First-principles data

compound  symmetry  system  functional  remark  result  expt.
L12 TiPd3  -  (111) plane strained biaxially by -0.75%  r²SCAN  -  average electron speed at the Fermi level 2.298 10⁵ m/s; elastic strain energy 2.102 meV per atom; average in-plane stress (σxx + σyy)/2 (tensile > 0) -3.118 GPa  -
CaLu2AlO  P4/mmm, No. 123  -  LDA  -  ΔHf -1.48 eV atom⁻¹  -
vacancy-ordered double perovskite Cs2SnCl6  -  -  DD-r2SCANH  -  computed electronic band gap 5.83 eV  optical gap = 3.97 eV (cubic vacancy-ordered double perovskite, powder, UV-visible reflectance/absorption)
AsGaO2S  P4mm  -  LDA  -  minimum optical phonon frequency ω_min at the Γ point (imaginary modes negative) -166.7 1/cm  -
Mo2C  P-31m, No. 162  -  HSE12s  -  computed electronic band gap 0.00 eV  Mo2C (hexagonal, L'3 type, P63/mmc): band gap = 0 eV (a metal, no gap)
WC-type MoN  P-6m2, No. 187  -  r²SCAN  -  ΘD (elastic) 687.3 K  -
ScPd2  Fddd  -  GGA-PBEsol  -  density of states within about 0.2 eV of the Fermi energy 0.477 states/eV per atom; directionally averaged bare plasma frequency 3.659 eV; bulk resistivity × MFP, directional mean 18.53 10⁻¹⁶ Ω m²  -
BeCd2ZnTe4  R3m  -  BEEF-vdW  -  ΔHf -0.36 eV atom⁻¹  -
Ru5PdSi4  P4/mmm, No. 123  -  r²SCAN  -  bulk resistivity at room temperature 19.8 μΩ cm  -
K4CuP2S8  P-1  -  HSE06  -  minimum optical phonon frequency ω_min at the Γ point (imaginary modes negative) 43.85 1/cm  -
YCuSn  P6_3mc, No. 186  -  GGA-PBEsol  -  density of states within about 0.2 eV of the Fermi energy 0.163 states/eV per atom  -
B2 CoSi  -  shear strain of +4.5% between the [001] and [110] directions  r2SCAN+rVV10  -  magnetic moment per atom 0.46 Bohr magnetons per atom  -
AlS  C2/m, No. 12  -  PET-MAD-S 1.6+D3(BJ) (machine-learned potential)  -  volume per atom 22.0 Å³/atom  -
In2GaAlN4  P3m1, No. 156  -  M06-SX  -  computed electronic band gap 1.82 eV  -
Cd4TaNbN6  C2, No. 5  -  r2SCAN+rVV10  -  ΔHf -0.38 eV atom⁻¹  -
ZrTiN2  P4/mmm, No. 123  -  LDA  -  ΔHf -2.10 eV atom⁻¹  -
ZrSn2Ga  I4/mmm  -  GGA-PBEsol  -  elastic tensor component C44 18.08 GPa  -
Al5P2AsSb2  R3m, No. 160  (0001) plane strained biaxially by -1%  PET-OMat-S (machine-learned potential)  -  minimum optical phonon frequency ω_min at the Γ point (imaginary modes negative) 37.93 1/cm  -
Pt3Cd  Pm-3m, No. 221  -  AM05  doubtful: differences from other cells or methods may come from unequal k-meshes, smearings or other settings; without LO-TO splitting  top zone-centre optical mode 197 1/cm  -
TiAu3In2  P4/mmm, No. 123  -  PBEsol+SOC  -  computed electronic band gap 0.00 eV  -
TiIrSi2  Pmn2_1, No. 31  -  GGA-PBEsol  -  volume per atom 13.9 Å³/atom  -
Sc3ZnC  Pm-3m, No. 221  -  r²SCAN  -  volume per atom 18.2 Å³/atom  -
RhNiAl2  Cmmm, No. 65  -  optPBE-vdW  -  density of states within about 0.2 eV of the Fermi energy 0.533 states/eV per atom; average electron speed at the Fermi level 5.135 10⁵ m/s  -
HgBi2  P-3m1, No. 164  -  r²SCAN  -  volume per atom 33.8 Å³/atom  -
Pd2Zn3  R-3m, No. 166  -  PET-MAD-S 1.6 (machine-learned potential)  without LO-TO splitting  top zone-centre optical mode 202 1/cm  -
RbIrF6  R-3m  -  r²SCAN  without LO-TO splitting  top zone-centre optical mode 662 1/cm  -
TiMo5Si4  P4/mmm, No. 123  -  GGA-PBEsol  -  minimum optical phonon frequency ω_min at the Γ point (imaginary modes negative) -53.53 1/cm  -
Ca2LaNbO6  R3, No. 146  (0001) plane strained biaxially by -1%  MACE-MPA-0 (machine-learned potential)  -  elastic strain energy 2.056 meV per atom; average in-plane stress (σxx + σyy)/2 (tensile > 0) -2.234 GPa  -
chalcopyrite MgSiAs2  -  (100) plane strained biaxially by +1.6%  EV93  -  computed minimum vertical band gap 1.717 eV  unstrained MgSiAs2 (I-42d): band gap = 1.83 eV
RbTlGeCl5Br  Imm2, No. 44  -  GGA-PBEsol  doubtful  direction-averaged hole mass mh (harmonic mean) 1.210 m_0  -
LaHBrI  R3m, No. 160  at 1.5 GPa  rVV10  -  minimum optical phonon frequency ω_min at the Γ point (imaginary modes negative) 83.68 1/cm  -
AgTlTe  P4/nmm  -  M06-SX  doubtful: it includes the strain energy of another functional's geometry  ΔE relative to Pnma 9.09 meV per atom  -